Na2Zn(SeO4)2·2H2O (P-1): theory against experiment

### Volume
| source | value | notes |
|---|---|---|
| r²SCAN | 10.75 Å³/atom | calculated |
| r²SCAN+rVV10 | 10.51 Å³/atom | calculated |
| measured | 10.91 Å³/atom | diffraction |